DFT results

formula, space group, case, functional, remark, result, measured
(001) SbVO4 surface, "P21/c, No. 14", 10.3 Å thick, DFT (PBEsol), not the ground state, theoretical E_g 0.00 eV, -
Co5RhNi5, "P1, No. 1", -, hybrid DFT (HSE06), -, density of states within about 0.4 eV of the Fermi energy 0.294 states/eV per atom; electron spin polarization in an energy window around E_F -29.92 %; maximum site-projected spin moment 2.166 μB, -
Ba2Sr8Mg, "C2/m, No. 12", -, DFT (PBEsol), -, density of states within about 0.4 eV of the Fermi energy 1.345 states/eV per atom; shear modulus (VRH average) 6.18 GPa; polycrystalline Young's modulus (Hill) 15.87 GPa; ν_VRH 0.284; polycrystalline longitudinal sound velocity 2.591 km s⁻¹; v_t (polycrystal) 1.423 km s⁻¹, -
orthorhombic MgGeN2, Pna21, "Co substituting for Ge, 25% Co", hybrid DFT (HSE06), -, theoretical max. energy gap near E_F 2.132 eV; theoretical energy of the lowest unoccupied state relative to the highest occupied state 2.132 eV; net spin magnetic moment per cell 5 μB; maximum site-projected spin moment 3.071 μB, "MgGeN2 (Pna21): band gap = 4.28 eV (film, optical transmittance)"
ZrTi3N4H4, "I4mm, No. 107", -, MS0, -, reflectivity R(λ = 589 nm) 33.81 %; refractive index at a wavelength of 589 nm 3.719; extinction coefficient k at 589 nm 0.453; refractive index at a wavelength of 193 nm 2.261; extinction coefficient k at 193 nm 1.690, -
IrRh2, I41/amd, "(001) surface, 11.4 Å film", r2SCAN+SOC, doubtful: it includes the strain energy of another functional's geometry, surface energy per unit area 2.95 J/m², -
C15 TiCo2, Fd-3m, "Ca substituting for Co, 1 in 16", DFT (r2SCAN), -, density of states within about 0.4 eV of the Fermi energy 1.347 states/eV per atom, -
Ba2CaAlGaP4, "Cm, No. 8", -, PBEsol+D3, doubtful: the gap is so narrow that the bands may be inverted, directionally averaged hole effective mass (harmonic mean) 0.343 m_0, -